First-principles data

formula & space group & case & functional & remark & result & measured \\
\hline
trigonal Te & - & - & RPBE+D3 & - & lowest optical phonon at the zone centre (negative if imaginary) 82.18 cm⁻¹ & - \\
Si3Ti3V2 & #193 & +3% biaxial strain in the (10-10) plane & PBE & - & volume 15.0 Å³/atom & - \\
Ga5AlSbAs5 & Pm & - & GFN1-xTB (tight binding) & - & bulk modulus 58 GPa & - \\
Li2NbO6Os & #146 & -0.8% biaxial strain in the (0001) plane & PBE & - & strain normal to the (0001) plane 0.649 % & - \\
I6PbSnTl2 & #123 & - & PET-MAD-S 1.6 (machine-learned potential) & - & formation energy -0.71 eV/atom & - \\
zinc-blende GaAs & F-43m & - & GFN1-xTB (tight binding) & - & shear modulus (Hill average) 29.24 GPa; Young's modulus (Hill average) 74.70 GPa; elastic constant C11 83.58 GPa; elastic constant C12 42.12 GPa; elastic constant C44 36.81 GPa; Poisson's ratio (Hill average) 0.278 & shear modulus 48.7 GPa, Young's modulus 123 GPa, C11 118.8 GPa (single crystal, 298 K, adiabatic), C12 53.72 GPa (single crystal, 300 K), C44 59.44 GPa (zincblende, single crystal, 298 K, adiabatic), Poisson's ratio 0.24 \\
Al2O5Si & #63 & - & PBE & - & theoretical band gap 5.38 eV & Al2O5Si (Pnma): band gap 9.1 eV (single crystal, XPS valence edge plus core-level electron energy loss onset) \\
HfSnSe4 & - & sheet & r2SCAN & without LO-TO splitting & highest zone-center phonon 243 cm-1 & - \\
Al5As5In2Sb2 & #160 & - & PET-OMAD-S (machine-learned potential) & without LO-TO splitting & highest zone-center phonon 361 cm-1 & - \\
Heusler AgAuZn2 & - & - & PW91 & - & density of states within about 0.2 eV of the Fermi level 0.244 states/eV per atom; mean Fermi velocity 14.11 10⁵ m/s & - \\
BiSbSe3 & - & sheet, +1.2% biaxial strain in its plane & SevenNet-l3i5+D3(BJ) (machine-learned potential) & - & energy relative to the unstrained cell 1.679 meV/atom; mean in-plane stress, positive in tension 0.773 N/m & - \\
CdMgS2 & #166 & - & PBE & - & static dielectric constant 25.1 & - \\